Calculated properties

Within r²SCAN, Cs2NiSb2 [Immm] is found to have a computed band gap of 0.00 eV. KMgAlSb2 [I-4m2, tetragonal] was studied in HSEsol, where its computed band gap equals 1.04 eV. CaIr2Be2 [P4/nmm, tetragonal] was studied in r²SCAN, where its computed band gap equals 0.00 eV. CsCu2I3 [I-4] was studied in r2SCAN+rVV10, where its computed band gap equals 1.69 eV. Within HSE, LaGa(BO3)2 [R-3c, rhombohedral] is found to have a computed band gap of 6.72 eV. Within HSE, ReGaSi [P4/nmm, tetragonal] is found to have a computed band gap of 0.71 eV. BaCaTe2 [P4/nmm] was studied in HSE, where its computed band gap equals 2.11 eV. rhombohedral TmOF was studied in GGA-PBEsol (remark: 4f levels left out), where its computed band gap equals 5.27 eV. Within r²SCAN, Cs3Au3SbP [R3m, rhombohedral] is found to have a computed band gap of 1.55 eV. In the lab, Tl4PbTe3 (I4/mcm) shows a band gap of 0.19 eV (tetragonal, single crystal, ellipsometry / UV-vis diffuse reflectance). Tl4PbTe3 [I4/mcm, tetragonal] was studied in r²SCAN, where its computed band gap equals 0.45 eV. TlSc2AsS2 [P-3m1, trigonal] was studied in HSE, where its computed band gap equals 0.81 eV. Within HSE, sodium beryllium phosphate [Cm, monoclinic] is found to have a computed band gap of 6.79 eV.